crystal; space group; theory; remark; result; experimental value
Cl₄CuHgLi; #82; r2SCAN meta-GGA; -; "D_calc 3.99 g/cm³; energy above the convex hull of competing phases 54 meV atom⁻¹; cohesion energy 2.65 eV per atom"; -
BrIrSe₂; #62; r²SCAN+D4; -; volume 21.2 Å³/atom; -
Ba₃Br₃Sb; #221; r²SCAN+rVV10; -; "D_calc 4.19 g/cm³; energy above the convex hull of competing phases 69 meV atom⁻¹; cohesion energy 4.06 eV per atom"; -
CaB₂O₄ (calcium metaborate); #15; r²SCAN+rVV10; -; volume 10.8 Å³/atom; CaB2O4 (Pccn): volume 10.35 Å³/atom (diffraction)
HfI₇TaTe; #2; r²SCAN+D4; -; "D_calc 5.78 g/cm³; energy above the convex hull of competing phases 43 meV atom⁻¹"; -
AsLiMn; #129; DFT (PBE); -; "largest atomic magnetic moment 3.13 μ_B; magnetization 0.00 T; ferromagnetic stabilization energy relative to the lowest competing magnetic order -117 meV per magnetic atom"; ordered moment 3.72 μB (for Mn, at 1.6 K, by neutron diffraction, on a powder)
AgO₆Ra₂Re; #225; DD-r²SCANH with spin-orbit coupling; -; Eg^dir − Eg (DD-r2SCANH) 0.13 eV; -
cubic strontium stannate; #221; r²SCANh; -; net magnetic moment μ 0.00 μB/atom; -
MgCr₂O₇ (magnesium dichromate); #5; r2SCAN meta-GGA; -; net magnetic moment μ 0.00 μB/atom; -
ClIPt; #166; HSE06 hybrid DFT; -; computed bandgap energy 2.06 eV; -
Mg₂MnNa₃Se₆; #12; r2SCAN meta-GGA; the magnetic order is undecided; net magnetic moment μ 0.22 μB/atom; -
B₂Ca₃F₄O₄; #5; r²SCAN+rVV10; -; volume 11.9 Å³/atom; -
Pd2O3; R-3c; DFT (PBE); -; computed bandgap energy 0.00 eV; -
IO₂Ta; #63; r²SCAN+rVV10; -; "D_calc 7.41 g/cm³; energy above the convex hull of competing phases -22 meV atom⁻¹; cohesion energy 6.25 eV per atom"; -
Eu₂SiS₄ (europium thiosilicate); #11; r2SCAN meta-GGA; -; computed minimum vertical gap between the valence and conduction bands 0.54 eV; -
AlNb₂V₄Zn; #166; r2SCAN meta-GGA; -; E_form -0.17 eV per atom; -
Ba₂Li₂O₃; #199; HSE06 hybrid DFT; -; "computed minimum vertical gap between the valence and conduction bands 3.32 eV; D_calc 4.36 g/cm³; energy above the convex hull of competing phases 92 meV atom⁻¹"; -
Cd₃Li₄Rh₂Sn; #160; r²SCAN+rVV10; -; volume 16.4 Å³/atom; -
RbOH·2H2O; I4mm; r²SCAN+rVV10; -; net magnetic moment μ 0.00 μB/atom; -
CoO₆U₂; #71; r²SCAN+U; -; "largest atomic magnetic moment 2.68 μ_B; magnetization 0.00 T; ferromagnetic stabilization energy relative to the lowest competing magnetic order -6 meV per magnetic atom"; -
AuCs₂F₆Pb; #225; r2SCAN meta-GGA; -; volume 20.1 Å³/atom; -
ZrTi2O3; P-62m; DFT (PBE); -; computed bandgap energy 0.00 eV; -
Li2HgO2; I4/mmm; r2SCAN meta-GGA; -; "bulk modulus (K) 55 GPa; modulus of elasticity in shear 15 GPa; E-modulus 42 GPa"; -
O₆Pa₂Sr; #164; r2SCAN meta-GGA; -; "D_calc 8.50 g/cm³; energy above the convex hull of competing phases -100 meV atom⁻¹; cohesion energy 7.35 eV per atom"; -